DFT results

| Compound | Symmetry | System | Functional | Remark | Result | lab value |
|---|---|---|---|---|---|---|
| Sc$_{2}$Ru$_{3}$Ni$_{3}$C$_{2}$ | #115 | (001)-plane biaxial strain: -1% | DFT (r2SCAN) | - | volume 12.2 Å³/atom | - |
| TiGe | #194 | - | DFT (LDA) | - | density of states within about 0.2 eV of the Fermi level 0.266 states/eV per atom; mean Fermi velocity 3.184 10⁵ m/s | - |
| Cr7PtO12 | R-3 | - | PBE+U | - | volume 10.1 Å³/atom | - |
| MgPbO2 | P4/nmm | +0.8% uniaxial strain along [001] | HSE06@PBE | - | theoretical band gap 2.86 eV | - |
| BaSrZrRuO$_{6}$ | #47 | - | DFT (r2SCAN) | doubtful: it includes the strain energy of another functional's geometry | formation energy -2.83 eV/atom | - |
| WReS$_{4}$ | #164 | - | PBE+D3(BJ) | - | formation energy -0.66 eV/atom | - |
| AgZn$_{2}$InSe$_{4}$ | #121 | - | SevenNet-0 (machine-learned potential) | - | shear modulus (Hill average) 14.05 GPa; Young's modulus (Hill average) 38.39 GPa; elastic constant C11 59.97 GPa; elastic constant C12 42.09 GPa; elastic constant C13 41.93 GPa; elastic constant C33 60.41 GPa | - |
| Zn$_{3}$SSe$_{2}$ | #119 | - | PBE0@PBE | - | theoretical band gap 3.38 eV | - |
| K2NiF4-type strontium orthotitanate | - | - | DFT (PBE) | - | density 4.900 g/cm³; mean distance to the nearest neighbour 2.123 Å; lattice constant a 3.921 Å; lattice constant c 12.65 Å; mean distance from the Ti site to its 6 nearest neighbours 1.974 Å | density = 4.7 g/cm³, a = 3.88, c = 12.6 Å (K2NiF4 type, X-ray diffraction) |
| MoWO$_{5}$ | #107 | lattice parameters set to HfWO$_{5}$ values | vdW-DF-cx | - | density of states within about 0.2 eV of the Fermi level 0.442 states/eV per atom | - |
| trigonal GST | - | [0001]–[1$\bar{1}$00] shear strain: +3.6% | HSE06@PBE | - | theoretical smallest direct gap 0.503 eV | unstrained Ge2Sb2Te5 (hexagonal, P-3m1): optical gap = 0.5 eV |
| Sc$_{2}$AlN$_{3}$ | #8 | - | DFT (PBEsol) | - | volume 12.2 Å³/atom | - |
| ordered Zr$_{0.4}$Ti$_{0.6}$N | #166 | [0001]–[1$\bar{1}$00] shear strain: +4.5% | DFT (LDA) | - | mean distance to the nearest neighbour 2.093 Å; shortest distance from Ti to its first shell of neighbours 2.070 Å; longest distance from Ti to its first shell of neighbours 2.145 Å | - |
| HfN | P-6m2 | - | WC | - | volume 11.8 Å³/atom | HfN (Fm-3m): volume = 11.53 Å³/atom (diffraction) |
| AlB$_{2}$P$_{2}$Sb | #156 | at 5 GPa | HSE06@PBE | - | theoretical smallest direct gap 1.421 eV | - |
| HgSnSeTe | #123 | - | PET-MAD-S 1.6 (machine-learned potential) | - | formation energy -0.23 eV/atom | - |
| SrAl$_{2}$HfO$_{6}$ | #123 | - | SevenNet-l3i5 (machine-learned potential) | - | bulk modulus 188 GPa | - |
| 3C-silicon carbide | #216 | (001)-plane biaxial strain: -1% | SCAN | without LO-TO splitting | highest zone-center phonon 805 cm-1 | unstrained SiC (3C (zinc blende), F-43m): highest zone-centre phonon = 797.5 cm⁻¹ (292 K, FTIR reflectance) |
| simple cubic Bi | Pm-3m | started as Pm-3m | DFT (LDA) | doubtful | density of states within about 0.4 eV of the Fermi level 0.580 states/eV per atom | - |
| In$_{4}$AlSb$_{2}$As$_{3}$ | #160 | - | PET-OMAD-S (machine-learned potential) | - | bulk modulus 50 GPa | - |
| LiHgP | F-43m | +3% biaxial strain in the (111) plane, other dimensions held | LDA (VWN)+SOC | doubtful: the gap is so narrow that the bands may be crossed or inverted | theoretical band gap 0.02 eV | - |
| YGa3Al4N8 | Pm | - | DFT (PBEsol) | - | electron effective mass 0.25 m_e | - |
| Li$_{2}$LuCl$_{5}$ | #87 | lattice parameters set to Li$_{2}$BiCl$_{5}$ values | HSE06@PBE | - | theoretical smallest direct gap 6.544 eV | - |
| LuAlHfO$_{5}$ | #38 | - | DFT (r2SCAN) | - | formation energy -3.56 eV/atom | - |